DFT results

Compound; Symmetry; Method; Result; observed
PuSeBr; Pmmn; r2SCAN+rVV10; net spin moment 0.00 μ_B/atom; -
Li₄K₂SbP; Pmm2; HSE06 hybrid DFT; calculated band gap 1.33 eV; -
PtZrSc₂O; P4/mmm; r2SCAN meta-GGA; "optical absorption per unit volume of a small spherical particle in water between 400 and 700 nm 24 μm²/μm³; optical absorption per unit volume of a small spherical particle in water between 700 and 1350 nm 6.7 μm²/μm³"; -
Ba2HgO2At2; C2/m; r2SCAN+rVV10; "electron effective mass mn* (density of states) 0.38 m_0; effective DOS Nc (T = 300 K) 5.8e+18 cm^-3; energy offset of the second conduction band from the first 1.33 eV; effective mass of holes 1.0 m_0; density of states effective mass of holes 1.9 m_0; valence band effective density of states Nv at 300 K 6.6e+19 cm^-3"; -
YScIr; Pnma; r2SCAN meta-GGA; formation energy -0.85 eV atom⁻¹; -
Ca3Ag8Zn; R3m; r2SCAN meta-GGA; "width of the hyperbolic frequency range 0.00 eV; avg. Im ε_inter for λ from 800 to 2500 nm 37"; -
Au₅Ca₂Si₂; P4/mmm; r2SCAN meta-GGA; "ħω_p (intraband, unscreened) 5.48 eV; minimum Drude plasma frequency over polarization directions 5.09 eV; lowest-energy plasmon 12.53 eV; negative of the ratio of the real to the imaginary part of the permittivity at 633 nm 0.38; fraction of incident sunlight absorbed by an opaque specimen 34 %; T_vis of a 10 nm film 26 %"; -
Pd₂Ni₂Ti₂HfAs₄; Pm; r2SCAN meta-GGA; "mean Hf Bader volume 13.4 Å3; mean Ti Bader volume 10.3 Å3; mean Ni Bader volume 12.9 Å3; mean Pd Bader volume 17.5 Å3; mean As Bader volume 20.0 Å3"; -
IrRh₆Fe₂; C2/m; r2SCAN meta-GGA; (ρλ)_max (worst transport axis) 19.0 ×10⁻¹⁶ Ω m²; -
GaInAu₂Ca; P4/nmm; r2SCAN meta-GGA; "width of the hyperbolic frequency range 0.00 eV; avg. Im ε_inter for λ from 800 to 2500 nm 46"; -
Zn₃CsF₉; P6/mmm; r2SCAN meta-GGA; formation energy -2.30 eV atom⁻¹; -
C40H32N2O2; C2; r2SCAN+rVV10; cell volume per atom 9.3 Å^3/atom; -
Al₄CoB₂O₁₀; P2₁/c; r2SCAN+U; "size of the B NMR quadrupolar coupling CQ 0.416 MHz; frequency of the uppermost B NQR line 0.229 MHz"; -
InPt₂Ce₂; P4/mbm; r2SCAN meta-GGA; "largest local spin moment inside an integration sphere 0.80 μB; min E(other magnetic orders) − min E(altermagnetic orders) -7.6 meV per magnetic atom"; -
Pt₄Mg₃Sc; Pmma; r2SCAN meta-GGA; "ħω_p (intraband, unscreened) 5.96 eV; minimum Drude plasma frequency over polarization directions 5.15 eV; lowest-energy plasmon 13.84 eV; negative of the ratio of the real to the imaginary part of the permittivity at 633 nm 0.81; fraction of incident sunlight absorbed by an opaque specimen 31 %; T_vis of a 10 nm film 29 %"; -
Cs₃AtCl₂; P3̄m1; r2SCAN+rVV10; formation energy -2.05 eV atom⁻¹; -
Ga₂Eu₃As₄; C2/c; r2SCAN+rVV10; "(ρλ)_max (worst transport axis) 871 ×10⁻¹⁶ Ω m²; current spin polarisation P 100 %"; -
In₂RuLa; Cmcm; r2SCAN meta-GGA; "mean La Bader volume 23.1 Å3; mean Ru Bader volume 23.0 Å3; mean In Bader volume 23.4 Å3"; -
CeBaRb₂S₄; Imma; r2SCAN+rVV10; calculated minimum direct energy gap 1.08 eV; -
LaTlSiSe₄; P2₁; r2SCAN+rVV10; "closest Si–Se contact distance 2.24 Å; closest La–Se contact distance 3.02 Å; closest Tl–Se contact distance 3.34 Å"; -
Rb2NaPaSe4; P2/m; r2SCAN+rVV10; "mh* (3° from c*) 1.4 m_0; hole effective mass along the b axis 1.8 m_0; effective mass of holes at 3° to the a-axis 5.1 m_0"; -
CdCu₂GeSe₂S₂; Fmm2; r2SCAN meta-GGA; effective mass of electrons 0.12 m_0; -
Co₁₇Ca₂; R3̄m; r2SCAN meta-GGA; net spin moment 1.59 μ_B/atom; -
SnYb₂; P6₃/mmc; r2SCAN meta-GGA; cell volume per atom 28.0 Å^3/atom; volume = 29.41 Å³/atom (diffraction)
Cs2NaGaP2; Ibam; r2SCAN+rVV10; centroid of the occupied P 3p PDOS (E_VBM = 0) -1.34 eV; -
Ta2O5; C2; r2SCAN meta-GGA; "mean Ta Bader volume 9.9 Å3; mean O Bader volume 11.8 Å3"; -
Ge2Br3Cl; C2/m; r2SCAN+rVV10; formation energy -0.64 eV atom⁻¹; -
K₅HBr₄; I4/mmm; r2SCAN+rVV10; ab-plane hole mass 6.5 m_0; -
CuSe3Br; Pmna; r2SCAN meta-GGA; "electron effective mass along c 0.53 m_0; electron m* (∥ a) 0.88 m_0; electron effective mass along the b axis 1.7 m_0"; -
BaLi₄N₂; I4₁/amd; r2SCAN meta-GGA; "size of the N NMR quadrupolar coupling CQ 0.535 MHz; frequency of the uppermost N NQR line 0.532 MHz"; -
Ce₂KSe₃; P6₃/mmc; r2SCAN+rVV10; formation energy -2.04 eV atom⁻¹; -
Pd₈Mg₂Te; Immm; r2SCAN meta-GGA; (ρλ)_max (worst transport axis) 21.5 ×10⁻¹⁶ Ω m²; -